Simulation summary

| formula | symmetry | case | method | remark | result | observed |
|---|---|---|---|---|---|---|
| Ca₅MgTe₅S | Cm, No. 8 | - | SG4 | doubtful: it includes the strain energy of another functional's geometry | enthalpy of mixing ΔH_mix from the C2/m end members Ca₅MgS₆ and Ca₅MgTe₆ 30.97 meV atom⁻¹ | - |
| HfCo₆Ga₅(010) surface | Cmmm, No. 65 | thickness t = 12.2 Å | r²SCAN | doubtful | DOS within ~0.2 eV of EF 0.376 states/eV per atom; spin polarization near the Fermi level 5.96 % | - |
| LaCu₂GeSi | I4mm, No. 107 | neutral Cu antisite on the Si site, periodic cell with 25 atoms | GGA-PBEsol | - | DOS within ~0.4 eV of EF 0.353 states/eV per atom | - |
| V₆Cr₃MoAl₂ | I4mm, No. 107 | - | HSE | - | enthalpy of formation 0.08 eV atom⁻¹ | - |
| GdCu2 | Fd-3m | - | TM | - | DOS within ~0.4 eV of EF 0.883 states/eV per atom; spin polarization near the Fermi level -5.24 %; maximum site-projected spin moment 6.912 μB | - |
| Ta₂Nb₆AsP₇ | Amm2, No. 38 | W atom occupying a Nb lattice site (site 4 of 4), 1/12 substitution | SOGGA | - | calculated HOMO-LUMO gap 0.000 eV | - |
| oP10-chromium tetraboride(001) surface | - | thickness t = 7.1 Å | r²SCAN+rVV10 | - | E_surf 3.55 J m⁻² | - |
| Mn₂Co₃Ge | Cmmm, No. 65 | - | r²SCAN | - | density ρ 8.541 g/cm3; average nearest-neighbor distance ⟨dNN⟩ 2.442 Å; lattice parameter a 4.031 Å; lattice parameter b 12.20 Å; cell length c 5.680 Å; average distance between Ge and its 8 nearest neighbours 2.456 Å | - |
| Pb₂CdS₃ | Imm2, No. 44 | P atom occupying a S lattice site (4-fold site), 1/15 substitution | MACE-MPA-0 (machine-learned potential) | - | substitutional energy 1.60 eV | - |
| Cs3K2AgSb2 | R-3m | (11-20) surface, 9.3 Å film | optPBE-vdW | doubtful: it includes the strain energy of another functional's geometry | E_surf 0.37 J m⁻² | - |
| Pd₆Sn₂Si | P6̄2m, No. 189 | - | OFR2 | - | DOS within ~0.2 eV of EF 0.242 states/eV per atom | - |
| Fe₄Co₄Si₃Ge | Pm, No. 6 | - | HSE | - | V/N 11.8 Å3/atom | - |
| Ca₂LaY | P4mm, No. 99 | - | PET-OMat-S (machine-learned potential) | - | bulk modulus K 22 GPa | - |
| germanium diselenide (GeSe₂) | Fdd2, No. 43 | Rh atom occupying a Ge lattice site (site 2 of 2), 1/12 substitution | r²SCAN | - | lattice parameter a 12.48 Å; lattice parameter b 24.01 Å; cell length c 7.265 Å; ⟨d⟩ from the doped site to its 4 NNs 2.431 Å; ΔV/V (per-atom volumes) -0.950 % | - |
| Sr2SbSnP | P-1 | As substituting for Sb, 1 in 6 | HSE | - | calculated maximum gap around the Fermi energy 0.857 eV; calculated HOMO-LUMO gap 0.857 eV | - |
| Sc₂AgAuSn₂S₈ | Imm2, No. 44 | - | MACE-MPA-0+D3(BJ) (machine-learned potential) | - | shear sound speed (polycrystalline) 2.007 km/s; Debye temperature (elastic) 242.6 K | - |
| Zr₂Ta₂MoC₅ | Cm, No. 8 | Sn atom occupying a Ta lattice site (site 1 of 2), 1/6 substitution | HSE | - | substitutional energy 5.88 eV | - |
| 14H-lead diiodide | P3m1, No. 156 | 2D slab, 4 monolayers | HSE | - | calculated bandgap 3.01 eV | PbI2 (R-3m): band gap 2.8 eV (film, 2 layers, scanning tunnelling spectroscopy) |
| PdAg₃ | P6₃/mmc, No. 194 | Li atom occupying an Ag lattice site, 1/18 substitution | r²SCAN | - | lattice parameter a 5.707 Å; cell length c 4.676 Å; ⟨d⟩ from the doped site to its 12 NNs 2.839 Å; ΔV/V (per-atom volumes) -0.780 % | - |
| MgScIr₂Ga₂ | - | film with its surfaces parallel to the (112̄0) planes, with a thickness of about 9 Å | vdW-DF-cx | - | calculated bandgap 0.00 eV | - |
| MoCrPt₁₄ | P4/mmm, No. 123 | neutral missing Pt atom (site 2 of 5), 32-atom cell, μi = μi(pure element) | GGA-PBEsol | - | formation enthalpy 1.05 eV | - |
| AuAgCu₂ | Pmmm, No. 47 | - | EAM (force field) | - | V/N 14.7 Å3/atom | - |
| TiNbCo₂Al₁₀ | I4/mmm, No. 139 | - | PET-OMat-S (machine-learned potential) | - | V/N 15.5 Å3/atom | - |
| MgPb₂Sn₂Se₅ | Imm2, No. 44 | neutral Se antisite on the Pb site (site 2 of 2), 30-atom cell, μi = μi(pure element) | DFT-LDA | doubtful: it includes the strain energy of another functional's geometry | formation enthalpy 1.94 eV | - |